[DFT-PBEsol] zinc blende GaN with Zn on 16.7% of the cation sites and Zr on 16.7% of the cation sites, stress-free, one quasi-random Ga32Zn8Zr8N48 cell (remark: not checked against measurements): lattice constant a = 4.588 Å
[DFT (LDA)] anatase polymorph of TiO2 doped substitutionally with 1 Dy (for Ti) and interstitially with 1 H per 8 formula units, most favorable arrangement found, P1 symmetry, no external stress, a ≤ b in the ideal anatase frame (remark: not checked against measurements): lattice constant a = 3.724 Å, lattice constant b = 3.741 Å, lattice constant c = 10.055 Å, volume per formula unit = 35.02 Å³, largest deviation of a cell angle from 90° = 1.2 degrees
[DFT-PBEsol] Cd-doped layered hexagonal ZnO (33.3% of cation sites, layers held flat), fully relaxed, single Zn32Cd16O48 SQS (remark: not checked against measurements): lattice constant a = 3.544 Å, lattice constant c = 4.611 Å
[DFT (r2SCAN)] zincblende Al0.67Sc0.33N doped with O on 6.25% of anion sites and compensated by vacancies on 2.08% of cation sites, fully relaxed, single Al31Sc16N45O3 SQS (remark: not checked against measurements): lattice constant a = 4.535 Å
[DFT (r2SCAN)] zinc blende Al0.83Sc0.17N with In on 4.17% of the cation sites, stress-free, one quasi-random Al38Sc8In2N48 cell (remark: not checked against measurements): lattice constant a = 4.479 Å
[DFT-PBEsol] Mg/Hf co-substituted wurtzite GaN with cation-site fractions of 8.33% Mg and 8.33% Hf, fully relaxed, single Ga40Mg4Hf4N48 SQS (remark: not checked against measurements): lattice constant a = 3.233 Å, lattice constant c = 5.200 Å
[DFT-PBEsol] Lu-doped wurtzite GaN with Lu on 8.33% of cation sites, (0001) film, -2% epitaxial strain, one Ga44Lu4N48 SQS supercell (remark: not checked against measurements): lattice constant a = 3.161 Å, lattice constant c = 5.281 Å
[DFT (LDA)] anatase TiO2 with 2 Bi for Ti and 1 O vacancy in 12 formula units, lowest arrangement found, stress-free, space group P1, the ideal anatase cell's axes a ≤ b (remark: not checked against measurements; the anatase cell is partly reconstructed): lattice constant a = 3.498 Å, lattice constant b = 3.621 Å, lattice constant c = 11.198 Å, volume per formula unit = 35.31 Å³, largest deviation of a cell angle from 90° = 5.3 degrees
[DFT-PBEsol] TiO2 (anatase, 8 f.u. cell, 1 Si in place of Ti), +2% biaxially strained (001) film, P-42m structure, axes as in the parent anatase cell, taking a ≤ b (remark: not checked against measurements): lattice constant a = 3.803 Å, lattice constant b = 3.803 Å, lattice constant c = 9.246 Å, volume per formula unit = 33.43 Å³
[DFT (LDA)] Gd-doped wurtzite Al0.75Sc0.25N with Gd on 4.17% of cation sites, fully relaxed, single Al34Sc12Gd2N48 SQS (remark: not checked against measurements): lattice constant a = 3.231 Å, lattice constant c = 4.973 Å
[DFT-PBEsol] polar o-HfO2 with 6.25% of the cations replaced by Al and 1.56% of the O sites left vacant as compensation, fully relaxed, single Hf30Al2O63 SQS (remark: not checked against measurements): lattice constant a = 5.219 Å, lattice constant b = 4.998 Å, lattice constant c = 5.031 Å
[DFT (LDA)] Zn/Si co-substituted wurtzite AlN with cation-site fractions of 8.33% Zn and 8.33% Si, (0001) film, 0% epitaxial strain, one Al40Zn4Si4N48 SQS supercell (remark: not checked against measurements): lattice constant a = 3.084 Å, lattice constant c = 4.957 Å
[r2SCAN+rVV10] Lu-doped rocksalt AlN with 4.17% of the cation sites substituted, fully relaxed, single Al46Lu2N48 SQS (remark: not checked against measurements): lattice constant a = 4.075 Å
[DFT (r2SCAN)] polar Pca2₁ orthorhombic Hf0.5Zr0.5O2, fully relaxed, single Hf16Zr16O64 SQS: lattice constant a = 5.267 Å, lattice constant b = 5.051 Å, lattice constant c = 5.078 Å
[r2SCAN+rVV10] Ca/Hf co-substituted wurtzite GaN with cation-site fractions of 12.5% Ca and 12.5% Hf, fully relaxed, single Ga36Ca6Hf6N48 SQS (remark: not checked against measurements): lattice constant a = 3.310 Å, lattice constant c = 5.247 Å
[DFT-PBEsol] ZrO2 (polar orthorhombic, No. 29) doped with Lu and Ta on 3.12% and 3.12% of the cation sites respectively, fully relaxed, single Zr30LuTaO64 SQS (remark: not checked against measurements): lattice constant a = 5.257 Å, lattice constant b = 5.051 Å, lattice constant c = 5.072 Å
[r2SCAN+rVV10] rutile-based superlattice of TiO2 and SiO2 layered parallel to the (110) plane, 1 and 1 cation planes in turn, stress-free, space group Pmm2, the ideal rutile cell's axes a ≤ b (remark: not checked against measurements): lattice constant a = 4.421 Å, lattice constant b = 4.421 Å, lattice constant c = 2.797 Å, volume per formula unit = 27.34 Å³, largest deviation of a cell angle from 90° = 0.2 degrees
[r2SCAN+rVV10] layered hexagonal GaN, held flat, epitaxially strained to the (0001) plane of the wurtzite phase at +2% biaxial strain (remark: not checked against measurements): lattice constant a = 3.240 Å, lattice constant c = 4.860 Å
[RPBE] hexagonal LiB (lithium monoboride) in P63/mmc, no. 194 (remark: the lattice has imaginary phonons at 295 K in one or more functionals): lattice constant a = 4.0674 Å, lattice constant c = 3.1292 Å
[DFT (r2SCAN)] zinc-blende-type ZnO alloyed with In, with cation-site fractions of 4.17% In and 2.08% compensating vacancies, fully relaxed, single Zn45In2O48 SQS (remark: not checked against measurements): lattice constant a = 4.571 Å
[DFT (LDA)] wurtzite AlN with B on 16.7% of the cation sites, (0001) film at -1% biaxial strain, one quasi-random Al40B8N48 cell (remark: not checked against measurements): lattice constant a = 2.972 Å, lattice constant c = 4.841 Å
[DFT (r2SCAN)] Lu-doped rocksalt Al0.83Sc0.17N with 4.17% of the cation sites substituted, fully relaxed, single Al38Sc8Lu2N48 SQS (remark: not checked against measurements): lattice constant a = 4.171 Å
[r2SCAN+rVV10] ZrO2 (polar orthorhombic, No. 29) doped with Ga and Nb on 6.25% and 6.25% of the cation sites respectively, fully relaxed, single Zr28Ga2Nb2O64 SQS (remark: not checked against measurements): lattice constant a = 5.275 Å, lattice constant b = 5.030 Å, lattice constant c = 5.064 Å
[DFT (r2SCAN)] rock salt Al0.75Sc0.25N with Ga on 33.3% of the cation sites, stress-free, one quasi-random Al20Ga16Sc12N48 cell: lattice constant a = 4.231 Å
[DFT (r2SCAN)] wurtzite AlN with Zn on 4.17% of the cation sites and Ti on 4.17% of the cation sites, stress-free, one quasi-random Al44Zn2Ti2N48 cell (remark: not checked against measurements): lattice constant a = 3.123 Å, lattice constant c = 4.992 Å
[DFT (r2SCAN)] BaSn3 in P63/mmc: lattice constant a = 7.370 Å, lattice constant c = 5.527 Å; vs experimental value: a = 7.228, c = 5.469 Å (120 K, diffraction)
[hybrid DFT (HSE06)] Lu-doped wurtzite Al0.67Sc0.33N with Lu on 2.08% of cation sites, fully relaxed, single Al31Sc16LuN48 SQS (remark: not checked against measurements): lattice constant a = 3.277 Å, lattice constant c = 5.000 Å
[DFT-PBEsol] (Y + P)-doped rutile TiO2 (8-f.u. cell, Ti sites substituted with 1 Y and 1 P), most stable of the configurations tested, unstressed P1 structure, axes as in ideal rutile with a ≤ b (remark: not checked against measurements): lattice constant a = 4.641 Å, lattice constant b = 4.744 Å, lattice constant c = 3.012 Å, volume per formula unit = 33.12 Å³, largest deviation of a cell angle from 90° = 2.0 degrees
[DFT-PBEsol] planar-constrained layered hexagonal phase of GaN with scandium occupying entire c-axis columns at a cation fraction of 16.7%, fully relaxed Ga40Sc8N48 supercell: lattice constant a = 3.383 Å, lattice constant c = 4.601 Å
[DFT-PBEsol] rhombohedral Sr2N (distrontium nitride) in R-3m, no. 166 (remark: without dispersion, so weakly bound layers or chains may lie too far apart): lattice constant a (hexagonal axes) = 3.791 Å, lattice constant c (hexagonal axes) = 20.657 Å
[hybrid DFT (HSE06)] polar o-HfO2 with 18.8% of the cations replaced by Sb and 4.69% of the O sites left vacant as compensation, fully relaxed, single Hf26Sb6O61 SQS (remark: not checked against measurements): lattice constant a = 5.341 Å, lattice constant b = 5.086 Å, lattice constant c = 5.129 Å
[DFT (r2SCAN)] tetragonal SrPd2Bi2 in P4/nmm, no. 129 (remark: without dispersion, so weakly bound layers or chains may lie too far apart): lattice constant a = 4.846 Å, lattice constant c = 10.893 Å